Within DFT-r2SCAN, Y2Rh2Si (Immm, #71) is found to have a total magnetic moment per atom of 0.00 Bohr magnetons per atom. Y4RhGa3 (Pmm2) was studied in DFT-r2SCAN (remark: the magnetic order is undecided), where its total magnetic moment per atom equals 0.10 Bohr magnetons per atom. Within r2SCAN+rVV10, Na3Os4O12 (Im-3, #204) is found to have a total magnetic moment per atom of 0.00 Bohr magnetons per atom. Within DFT-HSE06, Sr16MnCr7Sb8O48 (I4/m, #87) is found to have a total magnetic moment per atom of 0.01 Bohr magnetons per atom. CaPt (Cmcm, #63) was studied in DFT-r2SCAN, where its total magnetic moment per atom equals 0.00 Bohr magnetons per atom. InTi4Se8 (R-3m, #166) was studied in r2SCAN+rVV10, where its total magnetic moment per atom equals 0.00 Bohr magnetons per atom. Within DFT-HSE06, sodium sulfite (P-3, #147) is found to have a total magnetic moment per atom of 0.00 Bohr magnetons per atom. Within DFT-r2SCAN, Pt7Sn8WS8 (P1, #1) is found to have a total magnetic moment per atom of 0.00 Bohr magnetons per atom. Within DFT-r2SCAN, LiCd2GaS4 (I-42m) is found to have a total magnetic moment per atom of 0.00 Bohr magnetons per atom. Within DFT-r2SCAN, ThRu2Ge2 (I4/mmm, #139) is found to have a total magnetic moment per atom of 0.00 Bohr magnetons per atom. Within DFT-r2SCAN, MnGe2Se4 (Pnma, #62) is found to have a total magnetic moment per atom of 0.00 Bohr magnetons per atom. Nb3Ir (Pm-3n, #223) was studied in DFT-r2SCAN, where its total magnetic moment per atom equals 0.00 Bohr magnetons per atom. Within DFT-r2SCAN, HfZr2Ni (Cmcm, #63) is found to have a total magnetic moment per atom of 0.00 Bohr magnetons per atom. Ta8Zn (I4/mmm, #139) was studied in r2SCAN+rVV10, where its total magnetic moment per atom equals 0.00 Bohr magnetons per atom. Within DFT (LDA), Y2Zr3Ge4 (Pnma, #62) is found to have a total magnetic moment per atom of 0.00 Bohr magnetons per atom. Within r2SCAN+rVV10, W2CuAl5 (P-4m2, #115) is found to have a total magnetic moment per atom of 0.00 Bohr magnetons per atom. Within DFT-r2SCAN, rock-salt scandium monoselenide (Fm-3m, #225) is found to have a total magnetic moment per atom of 0.00 Bohr magnetons per atom. Experiment gives Gd2C (R-3m) a saturation moment per atom of 5.2 μB (anti-CdCl2-type layered rhombohedral, single crystal, 2 K, vibrating sample magnetometry). Within r2SCAN+rVV10, digadolinium carbide (R-3m, #166) is found to have a total magnetic moment per atom of 5.18 Bohr magnetons per atom. Within DFT-r2SCAN, silver thioantimonite (P212121, #19) is found to have a total magnetic moment per atom of 0.00 Bohr magnetons per atom. K2ZrTe3 (P21/m, #11) was studied in DFT-r2SCAN, where its total magnetic moment per atom equals 0.00 Bohr magnetons per atom. Within DFT-HSE06, Zn2SnGeN4 (I-4) is found to have a total magnetic moment per atom of 0.00 Bohr magnetons per atom. Within DFT-r2SCAN, CaMnC (P4/nmm, #129) is found to have a total magnetic moment per atom of 0.00 Bohr magnetons per atom. Within DFT-r2SCAN, Rb3PbF6 (P21/c) (remark: the magnetic order is undecided) is found to have a total magnetic moment per atom of 0.00 Bohr magnetons per atom. YZnSn (P63/mmc, #194) was studied in r2SCAN+rVV10, where its total magnetic moment per atom equals 0.00 Bohr magnetons per atom.